Simulation summary

* Ta₂BSe₂, phosphorus substituting for selenium (P_Se) in a sheet, 1-in-14 replacement: DFT-PBEsol density of states within about 0.4 eV of the Fermi level 0.371 states/eV per atom
* Cd₄AsSe₂I [I4̄2m], neutral iodine-site vacancy (V_I), supercell of 32 atoms: DFT-r2SCAN mean outward shift of the defect site's first shell of neighbours 0.018 Å, largest shift of a host atom 0.050 Å
* Mn₂Al₃Si₂ [Cm], (010) face, t_film = 7.5 Å: DFT-r2SCAN (remark: doubtful) density of states within about 0.2 eV of the Fermi level 0.311 states/eV per atom, spin polarisation near the Fermi level -17.75 %, largest spin moment on one atom 3.570 μB
* NiBi₃ [Pnma], (010) face, t_film = 10.2 Å: DFT (LDA) work function 4.40 eV
* Fe₃NiN [Pm3̄m], palladium substituting for nickel (Pd_Ni), 1-in-8 replacement: optPBE-vdW density of states within about 0.4 eV of the Fermi level 1.171 states/eV per atom, spin polarisation near the Fermi level -36.88 %, net spin moment of the cell 52.06 μB, largest spin moment on one atom 2.057 μB
* CeH₂P₂O₆ [P3̄m1], freestanding sheet, 2-layer stack: rVV10 electron affinity 5.40 eV
* CaMgYZn [P4mm], (110) surface, 12.6 Å film: r2SCAN+SOC (remark: doubtful: it includes the strain energy of another functional's geometry) surface energy 0.86 J/m2
* Y₂Pt₆P [R3̄m], (0001) face, t_film = 17.0 Å: HSE03 calculated band gap 0.00 eV
* SrTe [P63/mmc]: GW (G0W0@r2SCAN) calculated band gap 3.12 eV; vs lab value: SrTe (Fm-3m): smallest direct gap 3.6 eV (optical spectroscopy)
* Hf₂FePtSb₂ [I4̄2d]: DFT-r2SCAN lowest optical phonon at the zone centre (negative if imaginary) 89.02 cm⁻¹
* AgZn2AlTe4 [I-42m]: evGW0@r2SCAN calculated widest gap near the Fermi level 2.129 eV, calculated gap between filled and empty levels 2.129 eV
* CuSnSb₂ [I4̄2d], (110) face, t_film = 10.9 Å: DFT-PBEsol work function 4.59 eV
* Mg6ZnGa [C2/m]: DFT-PBEsol density of states within about 0.4 eV of the Fermi level 0.395 states/eV per atom
* MgZn₂Te₃ [Cmc2₁], neutral zinc-site vacancy (V_Zn) (site 1 of 2), 24-site supercell, all Δμ = 0 relative to the elemental phases: DFT-PBEsol (remark: doubtful: it relaxed to a cell whose proportions differ from the given one's by over 8%) formation energy 2.44 eV
* Sc2BiSbTe6 [Cm], sheet, 1 layer: HSEsol (remark: doubtful) ionization energy 5.56 eV
* Ti₃MoRu₂ [P4/mmm]: PET-OMat-S (machine-learned potential) shear modulus (Hill average) 73.03 GPa, Young's modulus (Hill average) 194.8 GPa, elastic constant C11 326.5 GPa, elastic constant C12 141.6 GPa, elastic constant C13 125.9 GPa, elastic constant C33 319.8 GPa
* Pb₃Sn₂S₅ [Immm], neutral lead-site vacancy (V_Pb) (site 2 of 2), 30-site supercell, all Δμ = 0 relative to the elemental phases: PET-MAD-S 1.6 (machine-learned potential) formation energy 1.26 eV
* chalcopyrite silver indium telluride, platinum substituting for silver (Pt_Ag), 1-in-8 replacement: rev-vdW-DF2 (remark: doubtful: it includes the strain energy of another functional's geometry) substitution energy 1.07 eV
* W₂TiMoS₈ [P3m1], neutral sulfur-site vacancy (V_S) (site 6 of 8), 48-site supercell, all Δμ = 0 relative to the elemental phases: rVV10 formation energy 3.40 eV
* SrAu₂Ga₂Sn, film, in (112̄0) orientation,, about 9 Å thick, with silver in place of the outermost gold: DFT-HSE06 (remark: doubtful) density of states within about 0.2 eV of the Fermi level 0.295 states/eV per atom
* Ru₄Al₅Ge [Cmmm]: DFT-r2SCAN density of states within about 0.4 eV of the Fermi level 0.194 states/eV per atom, energy of mixing from Ru2Al3 and Ru2Ge3 in the I4/mmm structure -16.97 meV/atom
* MgRhSi2 [Cmcm]: DFT-PBEsol elastic Debye temperature 454.5 K
* V₃Ru₄Ni [I4/mmm], (100) face, t_film = 8.4 Å: BEEF-vdW work function 4.94 eV
* Sn₂Si₅ [P1]: DFT-PBEsol density of states within about 0.4 eV of the Fermi level 0.123 states/eV per atom